DFT results

crystal  space group  system  observed  method  remark  result
NbW2CN2  P-6m2  -  -  PET-OMAD-S (machine-learned potential)  -  mean atomic volume 10.4 A^3/atom
PtNi3SiGe3  Pm  (001)-plane biaxial strain: +0.8%  -  DFT (PBEsol)  -  N(E) within ~0.2 eV of E_F 0.305 states/eV per atom; energy difference ΔE with respect to the unstrained lattice 1.279 meV/atom; average in-plane stress (tensile positive) 1.992 GPa
PdNi3Si4  Pm  -  -  PET-OMat-S (machine-learned potential)  without LO-TO splitting  highest-frequency Γ mode without LO–TO splitting 404 cm⁻¹
MnSbTe3  C2/m  -  -  vdW-DF-C09  doubtful  N(E) within ~0.2 eV of E_F 0.337 states/eV per atom
TaW3Mo3  Cm  -  -  DFT-LDA  doubtful: it includes the strain energy of another functional's geometry  enthalpy of formation -0.04 eV/atom
NiCuSe2S2  P2/m  -  -  DFT (PBEsol)  -  unit-cell edge length a 4.795 Å; b lattice parameter 3.640 Å; lattice constant c 5.739 Å; mass per unit volume 5.708 g/cm^3; average distance from each atom to its closest neighbor 2.282 Å; interaxial angle β in the conventional cell 90.51 deg
CsCl-type TiRu  -  -  formation enthalpy = -154 kJ/mol, or -0.7981 eV/atom (calorimetry)  LAK  -  enthalpy of formation -0.89 eV/atom
Ta6RhPt  P4/mmm  constrained to the W6RhPt lattice  -  DFT (r2SCAN)  -  average distance from each atom to its closest neighbor 2.790 Å; mean Ta-site bond distance (CN = 12) 2.801 Å
W2MoTaN4  P3m1  [1-100] axis strained uniaxially by -3.6%  -  WC  -  N(E) within ~0.2 eV of E_F 0.311 states/eV per atom
In7NP6  Imm2  under +1.2% shear between [010] and [001]  -  DFT (PBEsol)  -  calculated VBM–CBM gap 0.00 eV
NbW2SnSi5  Cm  -  -  rev-vdW-DF2  -  N(E) within ~0.2 eV of E_F 0.294 states/eV per atom
IrPtCuAl3  Pmmm  -  -  DFT (PBE)  doubtful: it includes the strain energy of another functional's geometry  enthalpy of formation -0.41 eV/atom
SnSi7  P-43m  +1% biaxial strain in the (001) plane, other dimensions held  -  MS2  -  energy difference ΔE with respect to the unstrained lattice 2.770 meV/atom; average in-plane stress (tensile positive) 2.047 GPa
FeCoNi2  F-43m  P = 9 GPa  -  TPSS  -  calculated VBM–CBM gap 0.00 eV
YInB2N4  R3m  -  -  PET-OMAD-S+D3(BJ) (machine-learned potential)  -  elastic stiffness constant C44 25.09 GPa; ν_VRH 0.233; longitudinal wave speed c_L in a polycrystal 5.503 km/s; S-wave velocity of the polycrystalline material 3.247 km/s; Debye temperature (elastic) 487.0 K
HfTa2Si6  C222  -  -  DFT (r2SCAN)  -  mass per unit volume 8.784 g/cm^3; average distance from each atom to its closest neighbor 2.587 Å; unit-cell edge length a 4.846 Å; b lattice parameter 8.334 Å; lattice constant c 6.637 Å; mean Ta-site bond distance (CN = 10) 2.722 Å